Computed values

Within revPBE, PtSn₄ (Ccce, #68) is found to have a density of states within about 0.2 eV of the Fermi level of 0.312 states/eV per atom.
Within DFT-PBE, Ta2NbVO10 (Pm) (-1.6% biaxial strain in the (001) plane) is found to have an energy relative to the unstrained cell of 5.708 meV/atom and a mean in-plane stress, positive in tension of -4.076 GPa.
LiSbTe2 (R-3m) was studied in PET-OMAD-S (machine-learned potential), where its lowest optical phonon at the zone centre (negative if imaginary) equals 51.82 cm⁻¹.
AsBiGe₂Se₅ (P3m1, #156) was studied in rev-vdW-DF2, where its calculated band gap equals 0.00 eV.
Within DFT-PBE, ordered CdS₀.₁₂₅Se₀.₅Te₀.₃₇₅ (P3m1, #156) (+0.5% biaxial strain in the (0001) plane) is found to have a volume of 31.9 Å³ per atom.
ordered AlTa₀.₅Nb₀.₅O₄ (Cm, #8) was studied in DFT-PBE, where its volume equals 12.1 Å³ per atom.
Within PBEsol+D3, ordered AlTe₀.₅Se₀.₂₅S₀.₂₅ (P3m1, #156) is found to have a calculated smallest direct gap of 1.222 eV.
Within DFT-r2SCAN, HfO₆RuSr₂ (C2/m, #12) (+4.5% biaxial strain in the (001) plane) is found to have a volume of 13.5 Å³ per atom.
Within DFT-PBE, YAu4Al8 (I4/mmm) is found to have a calculated band gap of 0.00 eV.
ordered MoS₁.₂₅Se₀.₂₅Te₀.₅ (P3m1, #156) was studied in rev-vdW-DF2, where its lattice constant a equals 3.273 Å, its lattice constant c equals 25.67 Å, its density equals 6.126 g/cm³ and its mean distance to the nearest neighbour equals 2.482 Å.
HfZrO4 (P-421m) was studied in DFT-PBEsol, where its static permittivity equals 30.8. Measurements on Hf0.5Zr0.5O2 (ferroelectric orthorhombic, Pca21) find a static permittivity of 40 (film, 10 nm, C-V measurement).
Within SCAN, MoN₆Ta₅ (P6̄m2, #187) is found to have a density of states within about 0.4 eV of the Fermi level of 0.165 states/eV per atom.
Cd₂MgO₆W (I4/m, #87) was studied in LDA+U (remark: without LO-TO splitting), where its top optical phonon equals 883 cm⁻¹.
ordered PbSe₀.₁₂₅Te₀.₈₇₅ (C2/m, #12) was studied in DFT (LDA) (remark: doubtful), where its hole mass (harmonic mean over directions) equals 0.075 m_e.
hafnium ditelluride (P3̄m1, #164) (-4.5% uniaxial strain along [1-100]) was studied in PBE+D3(BJ) (remark: without LO-TO splitting), where its top optical phonon equals 189 cm⁻¹.
Within DFT-PBEsol, CHf₂N₂Zr (P3̄m1, #164) (+1% uniaxial strain along [0001]) is found to have a volume of 11.9 Å³ per atom.
Within r2SCAN+D3(BJ), 2H delafossite copper gallium oxide (+3% biaxial strain in the (0001) plane, other dimensions held) (remark: doubtful) is found to have a hole mass (harmonic mean over directions) of 3.447 m_e.
CuInSi (I4mm) was studied in PET-OMat-S (machine-learned potential) (remark: doubtful: it includes the strain energy of another functional's geometry), where its energy of formation equals 0.26 eV per atom.
Within DFT (LDA), Mo₃NbW₂ (C2/m, #12) (-1.6% biaxial strain in the (001) plane) (remark: doubtful) is found to have an energy relative to the unstrained cell of 14.32 meV/atom.
Within DFT (LDA), ZnGeN2 (P-6m2) (remark: doubtful: the k-mesh, or the interpolation on it, may be too coarse) is found to have a density of states within about 0.2 eV of the Fermi level of 0.333 states/eV per atom.
Within r2SCAN+rVV10, Ge₂InSbSe₅ (P3m1, #156) is found to have a density of 5.817 g/cm³, a mean distance to the nearest neighbour of 2.706 Å, a lattice constant a of 3.962 Å, a lattice constant c of 32.63 Å and a mean distance from the Se site to its first shell of neighbours of 2.844 Å.
In2Ga3Sb5 (R3m) was studied in PW91, where its volume equals 33.0 Å³ per atom.
Within DFT-PBE, rock-salt ZrN (Fm-3m) (+3% biaxial strain in the (001) plane, other dimensions held) is found to have a density of states within about 0.2 eV of the Fermi level of 0.363 states/eV per atom, a mean Fermi velocity of 9.385 10⁵ m/s, an energy relative to the unstrained cell of 38.65 meV/atom and a mean in-plane stress, positive in tension of 15.77 GPa.
CN₃Ti₄ (C2/m, #12) (-0.8% uniaxial strain along [100]) was studied in DFT-PBEsol, where its longest distance from C to its first shell of neighbours equals 2.104 Å and its mean transverse strain equals 0.191 %.
Cl₃F₃Sc₂ (P6̄m2, #187) (on the lattice of Lu2F3Cl3) was studied in BLYP (remark: doubtful), where its hole mass (harmonic mean over directions) equals 2.312 m_e.
Within DFT-PBE, Cr₄O₅ (Cmcm, #63) is found to have a calculated band gap of 0.00 eV.
ordered Sr₀.₅Ca₀.₅TiO₃ (P4/mmm, #123) was studied in SevenNet-l3i5+D3(BJ) (machine-learned potential), where its energy of formation equals -3.20 eV per atom.
CuPtSn₂ (Pnnm, #58) (-1.5% biaxial strain in the (001) plane) was studied in DFT-PBE (remark: doubtful), where its mean in-plane stress, positive in tension equals -2.456 GPa.
Within DFT-PBEsol, hexagonal hafnium diboride (+0.8% biaxial strain in the (0001) plane) is found to have a strain normal to the (0001) plane of -0.449 %.
ordered Ge₀.₅Si₂.₅N₄ (Pm, #6) (-3.6% biaxial strain in the (100) plane) was studied in DFT-PBEsol, where its volume equals 10.3 Å³ per atom.
Within BLYP, body-centered cubic potassium is found to have a density of states within about 0.2 eV of the Fermi level of 0.684 states/eV per atom, a mean Fermi velocity of 8.765 10⁵ m/s and a Poisson's ratio (Hill average) of 0.336. Experiment gives it a Poisson's ratio of 0.35 (bcc, 298 K, annealed).
N₅VW₄ (P6̄m2, #187) (-1.5% biaxial strain in the (0001) plane) was studied in DFT-PBE, where its lattice constant a equals 2.813 Å, its lattice constant c equals 14.38 Å, its density equals 14.43 g/cm³, its mean distance to the nearest neighbour equals 2.154 Å, its shortest distance from N to its first shell of neighbours equals 2.102 Å and its longest distance from N to its first shell of neighbours equals 2.226 Å.